[r²SCAN] AuRh2S4 [Fd-3m, No. 227]: unscreened intraband plasma energy = 2.01 eV, lowest volume plasmon energy E_p = 6.05 eV, solar energy absorption of an opaque layer = 59 %, light transmittance τ_v of a 10 nm layer = 30 %, average interband ε₂ between 800 and 2500 nm = 5.9
[r²SCAN+rVV10] Cs3AuIBr [P21/m, No. 11]: shortest Au–Au bond length = 2.81 Å, first-neighbor distance r(Cs–Au) = 3.42 Å, first-neighbor distance r(Cs–Br) = 3.52 Å, first-neighbor distance r(Cs–I) = 3.77 Å
[r²SCAN+rVV10] C17H18O3 [P-1, No. 2]: Bader partial charge averaged over C sites = 0.15 e, Bader partial charge averaged over H sites = 0.05 e, Bader partial charge averaged over O sites = -1.19 e
[r²SCAN] CrAs2 [C2/m]: Cr 3d projected DOS at the Fermi level (states/eV per Cr atom) = 0.56, As 4s projected DOS at the Fermi level (states/eV per As atom) = 0.015, As 4p projected DOS at the Fermi level (states/eV per As atom) = 0.19
[r²SCAN+rVV10] C12H8O4N2 [P-1, No. 2]: cell volume per atom = 9.1 Å^3/atom [experiment: volume = 9.78 Å³/atom (298 K, diffraction)]
[r²SCAN] Mg4RhPt2Au [R-3m] (remark: elastically unstable): elastic constant C11 = 184 GPa, elastic constant C12 = 112 GPa, elastic constant C13 = 68.5 GPa, elastic constant C33 = 227 GPa, elastic constant C44 = -4.8 GPa, elastic constant C14 = -58.7 GPa
[r²SCAN] Ta3Te4 [C2/m]: Bader partial charge averaged over Ta sites = 1.05 e, Bader partial charge averaged over Te sites = -0.79 e
[r²SCAN] Sr5Ge2N6 [C2/c, No. 15]: elastic constant C11 = 152 GPa, elastic constant C12 = 66.4 GPa, elastic constant C13 = 41.7 GPa, elastic constant C22 = 92.6 GPa, elastic constant C23 = 70.1 GPa, elastic constant C33 = 153 GPa
[r²SCAN] Pd3Sn [Pmmn, No. 59]: first-neighbor distance r(Pd–Sn) = 2.79 Å, shortest Pd–Pd bond length = 2.80 Å
[r²SCAN] Sc4Rh5Cu [P4/mmm]: cell volume per atom = 15.7 Å^3/atom
[r²SCAN+rVV10] LaPI [C2/m]: shortest P–P bond length = 2.19 Å, first-neighbor distance r(La–P) = 2.92 Å, first-neighbor distance r(La–I) = 3.36 Å
[r²SCAN] Ca5Al2As6 [Pbam, No. 55]: electric field gradient (EFG) V_zz at aluminum nuclei = 2.00 ×10²¹ V/m², η of the EFG at Al = 0.11, size of the Al NMR quadrupolar coupling C_Q = 7.10 MHz, highest NQR transition frequency for Al = 2.13 MHz
[r²SCAN] Sr3Rh2Cu [R-3c]: Im ε_inter at ħω = 3 eV = 7.7, Im ε_inter at ħω = 5 eV = 4.0
[r²SCAN+rVV10 shifted to the HSE06 gap] C6H4BF3N2Se [P-1, No. 2]: refractive index at 589 nm for light polarized at 25° to b = 1.53, 589 nm refractive index for polarization 33° off the c-axis = 2.02, refractive index for 589 nm light polarised at an angle of 52° to the a-axis = 2.50
[r²SCAN] Zn7Al3 [C2/m, No. 12]: L* value = 90, a* value = 9, color parameter b* = -3, chroma C* = 9
[r²SCAN] MgCuZn [Imma, No. 74]: spectral extent of optical hyperbolicity = 0.00 eV, average interband ε₂ between 800 and 2500 nm = 49
[r²SCAN+rVV10] BaIn2As2 [P63/mmc, No. 194]: ε_1 at 633 nm = 18, ε″(633 nm) = 4.5
[r²SCAN+rVV10] PrGdCl3 [C2/m]: electron band mass = 3.90 m0
[r²SCAN+U] Cs2Cu3IrF12 [R-3m, No. 166]: per-atom electron population of the occupied F(2p) states = 5.7, occupied F 2p band center relative to the valence band maximum = -4.41 eV
[r²SCAN shifted to the HSE06 gap] MnScInS3 [Pnma]: refractive index n (λ → ∞) = 3.02, optical permittivity ε_opt = 9.09, index of refraction at 589 nm = 3.61, optical anisotropy Δn in the long-wavelength limit = 0.215, birefringence at 589 nm = 0.687, E_onset (direct absorption, α = 1/μm) = 1.71 eV
[r²SCAN+rVV10] KHgRuCl6 [P312, No. 149]: Ru-projected spin moment magnitude from a calculation with spin-orbit coupling = 0.71 Bohr magnetons
[r²SCAN] Ti4Sb [Imma, No. 74]: Ti 3d projected DOS at the Fermi level (states/eV per Ti atom) = 0.87, Sb 5s projected DOS at the Fermi level (states/eV per Sb atom) = 0.005, Sb 5p projected DOS at the Fermi level (states/eV per Sb atom) = 0.074
[r²SCAN] RbLi(BH4)2 [Cmc21, No. 36]: size of the Li NMR quadrupolar coupling C_Q = 0.043 MHz, highest NQR transition frequency for Li = 0.025 MHz
[r²SCAN] CsBaPO4 [Pnma, No. 62]: size of the Ba NMR quadrupolar coupling C_Q = 56.5 MHz, highest NQR transition frequency for Ba = 29.1 MHz, electric field gradient (EFG) V_zz at phosphorus nuclei = 0.187 ×10²¹ V/m², η of the EFG at P = 0.44
[r²SCAN] CrMnAs [P4/nmm, No. 129]: optical absorption per unit volume of a small spherical particle in water between 400 and 700 nm = 13 μm²/μm³, optical absorption per unit volume of a small spherical particle in water between 700 and 1350 nm = 4.2 μm²/μm³
[r²SCAN] Ti2CuIn [P4/mmm, No. 123]: Bader partial charge averaged over Ti sites = 1.04 e, Bader partial charge averaged over Cu sites = -1.26 e, Bader partial charge averaged over In sites = -0.82 e
[r²SCAN+rVV10] PtV2S6 [C2/m]: Bader partial charge averaged over Pt sites = 0.22 e, Bader partial charge averaged over V sites = 1.58 e, Bader partial charge averaged over S sites = -0.56 e
[r²SCAN] YPt8P2 [C2/m]: average QTAIM atomic volume of Y = 14.1 Å^3, average QTAIM atomic volume of Pt = 17.7 Å^3, average QTAIM atomic volume of P = 11.2 Å^3
[r²SCAN] CaLaOsO6 [P312, No. 149]: Os-projected spin moment magnitude from a calculation with spin-orbit coupling = 0.42 Bohr magnetons, total spin magnetization with SOC = 0.93 μB per formula unit
[r²SCAN+rVV10] Ba4Si3Br2 [P21/c]: elastic constant C46 = -3.4 GPa
[r²SCAN+U] K2U3TaO12 [C2/m]: electric field gradient (EFG) V_zz at potassium nuclei = -0.50 ×10²¹ V/m², η of the EFG at K = 0.56, size of the K NMR quadrupolar coupling C_Q = 0.726 MHz, highest NQR transition frequency for K = 0.382 MHz, electric field gradient (EFG) V_zz at tantalum nuclei = -6.73 ×10²¹ V/m², η of the EFG at Ta = 0.52
[HSE06] CsNpCl6 [R-3m]: computed smallest direct gap = 2.76 eV